DFT results

Calculations on PtMn [P4/mmm] (+1.5% uniaxial strain along [100]) with SevenNet-l3i5 (machine-learned potential) yield a volume of 15.3 Å³/atom. In experiments on unstrained PtMn (P4/mmm), the volume is 14.66 Å³/atom (diffraction).
With SevenNet-0 (machine-learned potential), we obtain for SrAg2SnS3Se [P1] a volume of 25.4 Å³/atom.